Calculated properties

HSE predicts that Ag7Cu2 (space group P-3m1) (remark: doubtful: it includes the strain energy of another functional's geometry) has an E_form of 0.05 eV per atom.
BEEF-vdW predicts that the (001) ZrCo4P2 surface (space group P42/mnm) (8.7 Å film) (remark: doubtful: it includes the strain energy of another functional's geometry) has a surface energy of 2.35 J/m².
MS1 predicts that Si substituting for Al (10-fold site) in NiAl5 (space group I4/mcm) (1 in 40) (remark: doubtful: it includes the strain energy of another functional's geometry) has a substitution energy E_sub of 0.66 eV.
r²SCAN gives ZrTi5O8 (space group Cmmm) a volume of 10.4 Å3/atom.
rev-vdW-DF2 predicts that an ultrathin sheet of 1T-CrTe2 (1 layer) has a DOS within ~0.2 eV of E_F of 0.677 states/eV per atom, a spin polarisation in the vicinity of the Fermi level of 70.16 % and a largest atomic spin magnetic moment of 2.643 μ_B.
SevenNet-0 (machine-learned potential) gives Hf substituting for Sc in MgSc2Ir (space group Fm-3m) (1 in 16) a substitution energy E_sub of 0.20 eV.
GGA-PBEsol predicts that the (100) LaRhNiSi2 surface (space group P4/nmm) (6.1 Å film) has a vacuum work function of 3.92 eV.
r²SCAN gives BaO2 (space group Immm) a volume of 18.3 Å3/atom. As measured, BaO2 (I4/mmm) has a volume of 16.52 Å³/atom (diffraction).
HSE gives the (110) ZrPt5Zn4 surface (space group P4/mmm) (4.1 Å film) a vacuum work function of 4.37 eV.
rev-vdW-DF2 gives Pb incorporated on the Al sublattice in PdAl2 (space group Fm-3m) (1 in 32) (remark: doubtful) a DOS within ~0.4 eV of E_F of 0.333 states/eV per atom.
r²SCAN gives the (11-20) SrIn2P2 surface (space group R-3m) (6.1 Å film) an electron affinity χ of 3.65 eV.
DFT-LDA gives neutral F in an interstitial position in RbInP (space group C2/m) (36-atom cell, from the pure elements) (remark: doubtful: it includes the strain energy of another functional's geometry) an E_form of -3.80 eV.